crystal & symmetry & case & method & computed smallest direct gap [eV] & experiment \\
\hline
cadmium chloride & P$\bar{3}$m1 & - & HSE06+D3(BJ) & 5.090 & CdCl2 (R-3m): band gap = 6.4 eV (single crystal, near-normal-incidence reflectance) \\
Rb2CdGeSe4 & I-42m & on the lattice of K2CdGeSe4 & optB88-vdW & 1.690 & - \\
CsSbBr$_{6}$ & R$\bar{3}$ & - & DFT-PBEsol & 1.080 & - \\
scheelite-type yttrium orthovanadate & - & -2% biaxial strain in the (100) plane & DD-RSH-CAM & 5.727 & YVO4 (I41/amd): optical gap = 3.78 eV (at an unstated temperature, by optical absorption, on a single crystal) \\
zinc indium selenide & P$\bar{4}$2m & +2% biaxial strain in the (001) plane, other dimensions held & evGW0@PBEsol & 1.659 & unstrained ZnIn2Se4 (alloy, I-42m): smallest direct gap = 1.82 eV \\
BaBi$_{2}$ZrO$_{6}$ & R$\bar{3}$ & at 3 GPa & GLLB-SC & 5.092 & - \\
CuGaSSe & I2$_{1}$2$_{1}$2$_{1}$ & - & PBE0 & 2.389 & CuGaSSe (I-42d): band gap = 2.08 eV (experimental value quoted from Samanta) \\
Zn$_{2}$STe & P3m1 & +2.4% biaxial strain in the (11-20) plane, other dimensions held & DFT-r2SCAN & 0.507 & - \\
Fr$_{4}$BiAsP$_{4}$ & Fmm2 & - & DFT-HSE06 & 0.972 & - \\
MgHg$_{3}$SeTe$_{3}$ & R3m & on the lattice of CdHg3SeTe3 & DFT-HSE06 & 0.655 & - \\
CaZn$_{4}$O$_{5}$ & I4/mmm & - & DFT-HSE06 & 3.330 & - \\
InAsS4 & I-4 & on the lattice of InPS4 & vdW-DF-cx & 2.238 & - \\
Bi$_{2}$OS$_{2}$ & P4/nmm & +3% biaxial strain in the (110) plane & r²SCAN+D3(BJ) & 1.075 & unstrained Bi2OS2 (tetragonal layered, CeOBiS2 type, P4/nmm): band gap = 0.99 eV (powder, diffuse reflectance) \\
CaIn$_{2}$TiO$_{6}$ & R3 & at 6 GPa & DD-r²SCANH & 5.465 & - \\
zinc germanate & I$\bar{4}$2m & on the lattice of Zn2SiO4 & DFT-HSE06 & 4.117 & unstrained Zn2GeO4 (R-3): band gap = 4.68 eV \\
Sc$_{2}$In$_{3}$Ga$_{3}$N$_{8}$ & P3m1 & - & DFT-HSE06 & 1.581 & - \\
BaCaZnP$_{2}$ & Cmc2$_{1}$ & - & Hartree-Fock & 6.686 & - \\
Na4GaBr5 & I4/m & - & LAK & 3.568 & - \\
CaSnSeTe & Pmm2 & - & HSEsol & 0.638 & - \\
strontium peroxide & Pa$\bar{3}$ & - & DFT-r2SCAN & 3.670 & - \\
La$_{4}$Se$_{3}$SCl$_{4}$ & Pm & +2.4% biaxial strain in the (001) plane, other dimensions held & M08-HX & 4.461 & - \\
orthorhombic Sr2OIBr & Ima2 & (100) in-plane biaxial strain of +1.5% & DFT-PBEsol & 3.318 & - \\
In$_{6}$AlN$_{7}$ & R3m & - & GW (G₀W₀@r²SCAN) & 0.420 & - \\
Zn3Hg3Se5Te & P3m1 & - & r²SCAN0 & 0.589 & - \\